r2SCAN predicts that triclinic PdSi3P2 (space group P1) has a cell volume per atom of 17.2 Å³/atom. r2SCAN gives orthorhombic PtRh5V2 (space group Amm2) a cell volume per atom of 13.6 Å³/atom. r2SCAN predicts that orthorhombic Cu2Ni2Ti (space group Immm) has a cell volume per atom of 11.9 Å³/atom. r2SCAN gives rhombohedral CrY3Na4S8 (space group R-3m) a cell volume per atom of 21.5 Å³/atom. r2SCAN gives tetragonal SnPt5Mn (space group P4/mmm) a cell volume per atom of 16.8 Å³/atom. r2SCAN+U gives tetragonal NiZnCuF6 (space group P42nm) a cell volume per atom of 11.2 Å³/atom. r2SCAN predicts that hexagonal NbAuS2 (space group P63/mmc) has a cell volume per atom of 18.8 Å³/atom. r2SCAN gives La2Pd4Pt2B (space group I4/mmm) a cell volume per atom of 17.5 Å³/atom. r2SCAN predicts that Ba2AuSn3 (space group Fmmm) has a cell volume per atom of 33.8 Å³/atom. r2SCAN predicts that triclinic Na2S2O8 (space group P-1) has a cell volume per atom of 12.8 Å³/atom. When it is measured, the volume is 12.66 Å³/atom (150 K, diffraction). r2SCAN gives monoclinic In2AgLa2 (space group C2/m) a cell volume per atom of 29.1 Å³/atom. r2SCAN gives hexagonal AlCdCe3S7 (space group P63) a cell volume per atom of 23.1 Å³/atom.